Ga4P3N [R3m] / PBEsol (remark: without LO-TO splitting) / highest phonon wavenumber at q = 0 (without LO–TO splitting) 575 cm^-1
monoclinic TiZr₂S₂Se₄ [C2/m], +2.25% equibiaxial strain in (010), other strain components zero / TM / theoretical minimum direct energy gap 0.320 eV
Cu7P [Fm-3m] / PBEsol / density of electronic states g(E) within roughly 0.2 eV on either side of the Fermi level 0.319 states/eV per atom
orthorhombic Hf₂P₂TeSe [Imm2] / HSE06 / theoretical electronic band gap 0.00 eV
cubic dicobalt silicide [Fm3̄m], biaxial ε∥ = +2%, (001) plane / HSE06 / magnetic moment 0.43 μB per atom
orthorhombic Al₄TiGeO₁₀ [Amm2] / r2SCAN / hole conductivity effective mass (directional harmonic mean) 1.314 m_0
TiAl3-type TaPd₃, uniaxially strained by +1.2% along [100] / HSE06 / average volume per atom 15.1 A^3/atom [lab value: unstrained TaPd3 (I4/mmm): volume 15.01 Å³/atom (diffraction)]
trigonal CdSn₂Se₂Te [P3m1], biaxial ε∥ = -3%, (0001) plane / rev-vdW-DF2 / density of electronic states g(E) within roughly 0.2 eV on either side of the Fermi level 0.081 states/eV per atom
orthorhombic VWRhPt [Pmmm], under +3% shear between [100] and [001] / PET-OMat-S (machine-learned potential) / lowest zone-center optical phonon frequency (negative if imaginary) 86.61 cm^-1
orthorhombic WRu₂Cu [Pmmm] / PBEsol / theoretical electronic band gap 0.00 eV
tetragonal NiPdIn₂ [P4/mmm] / SCAN / theoretical electronic band gap 0.00 eV
monoclinic tetrachloroplumbane [C2/c], pressurized to 3 GPa / rVV10 (remark: without LO-TO splitting) / highest phonon wavenumber at q = 0 (without LO–TO splitting) 319 cm^-1